Calculated properties

Fe2AsI (P4mm, no. 99), sheet, number of layers: 1 by rev-vdW-DF2 => mean distance to the nearest neighbour 2.496 Å, height between the outermost atoms 3.689 Å, lattice constant a 3.560 Å
GaAlAsP (I212121, no. 24) by HSE06@PBE => theoretical band gap 2.12 eV
Sn3SiGe4 (P-43m) by AM05 => volume 26.9 Å³ per atom
V2H (I41/amd, no. 141), Ni replacing vanadium (Ni(V)), 6.25% Ni doping by DFT-PBEsol => lattice constant a 5.798 Å, lattice constant c 6.582 Å, mean distance from the doped site to its nearest neighbour 1.793 Å, change in volume per atom -0.996 %
Al6As3SbP2 (Cm), (010) surface, 18.1 Å film by DFT-PBEsol => surface energy 0.90 J/m²
NaFeAs (P4/nmm, no. 129), (100) facet, 3.9 Å thick film by PET-OMat-S (machine-learned potential) => surface energy 0.65 J/m²
α-Ga2O3, Zn replacing Ga (ZnGa), 1 of 16 replaced by DFT-PBE => substitution energy 2.88 eV
Hg2PBr (R3m, no. 160) by revPBE => density of states within about 0.2 eV of the Fermi level 0.064 states/eV per atom
RhNiAs (P4/nmm, no. 129), (100) facet, 5.3 Å thick film by DFT-r2SCAN (remark: doubtful) => density of states within about 0.2 eV of the Fermi level 0.595 states/eV per atom
CrB-type CaSi, Sc replacing Ca (ScCa), 1 of 16 replaced by PET-OMat-S (machine-learned potential) => substitution energy 0.06 eV
PtPBr (P3m1, no. 156), sheet, layer count 2 by PBE+D3(BJ) (remark: doubtful) => electron affinity 4.61 eV
TiNb2MoSi8 (C222, no. 21), neutral Si vacancy (VSi) (next to 1 Mo, 3 Nb, 9 Si and 1 Ti), 24-atom host supercell, chemical potentials taken from the elemental phases by AM05 (remark: doubtful: it includes the strain energy of another functional's geometry) => defect formation energy 2.33 eV
MoSi3C4 (P3m1), neutral Si vacancy (site 3 of 3), 32-atom cell, from the pure elements by DFT-r2SCAN => defect formation energy 5.52 eV
Co2AlSi2 (P-3m1), (0001) surface, 4.6 Å film by MACE-MPA-0 (machine-learned potential) => surface energy 1.48 J/m²
TiRuSi, (001) film, with a thickness of about 7 Å, orientation given in the ordered crystal's own axes by DFT-PBE => work function 3.63 eV
RuNiSi4 (C2/m, no. 12), (100) facet, 12.5 Å thick film by DFT-PBE => surface energy 1.19 J/m²
Sn2PtS4Se2 (P-3m1, no. 164), neutral Pt vacancy (VPt), calculated in a cell of 36 atoms by rev-vdW-DF2 => mean outward shift of the defect site's first shell of neighbours -0.128 Å, largest shift of a host atom 0.786 Å
Hf2ZrS6 (C2/m, no. 12), sheet, number of layers: 1 by vdW-DF-C09 => ionization potential 6.28 eV
RuPd4AlI2 (I4/mmm, no. 139) by PBE+D3(BJ) => volume 19.6 Å³ per atom
PbCdSeTe (R3m, no. 160) by DFT-HSE06 => theoretical smallest direct gap 1.317 eV
SnSi5C2 (Cm, no. 8) by PET-OMAD-S (machine-learned potential) => volume 16.2 Å³ per atom
Co3Fe (Pm-3m, no. 221) by EAM (force field) => volume 11.3 Å³ per atom
InGa4As5 (R3m), Hg substituting for Ga (site 1 of 4), 1 in 16 by DFT (LDA) (remark: doubtful: it includes the strain energy of another functional's geometry) => substitution energy 1.26 eV
delta-GaSe (P63mc, no. 186) by GLLB-SC => theoretical band gap 1.53 eV [measured: GaSe (P63mc): band gap 2.3 eV (film, 3 layers, 77 K, scanning tunnelling spectroscopy)]
In2SbAs (P-4m2, no. 115) by PET-OMat-S+D3(BJ) (machine-learned potential) => volume 31.8 Å³ per atom
Li2AgGe (R-3m, no. 166), (0001) facet, 14.4 Å thick film by DFT-r2SCAN => work function 2.69 eV
ZrSiO4, (001) film, with a thickness of about 8 Å by DFT (LDA) => ionization potential 7.72 eV
TiTaGeSi3 (C2), (100) surface, 6.3 Å film by DFT-PBEsol => density of states within about 0.2 eV of the Fermi level 0.582 states/eV per atom
TiV3O8 (C2/m) by DFT-HSE06 => largest spin moment on one atom 0.821 μB
Cs2Hg2Sb2Se3S3 (Cm) by DFT (LDA) => mean distance from Se to its 3 nearest neighbours 2.735 Å, mean distance from S to its 3 nearest neighbours 2.676 Å
SnGe2Si3N8 (Pm), neutral Ge vacancy (site 1 of 2), 28-atom cell by DFT-r2SCAN => net spin moment of the cell 4 μB, largest spin moment on one atom 0.739 μB
chalcopyrite CuInS2 (I-42d), (110) surface, 7.9 Å film by revPBE => theoretical smallest direct gap 0.798 eV [measured: bulk CuInS2 (chalcopyrite, I-42d): band gap 1.43 eV]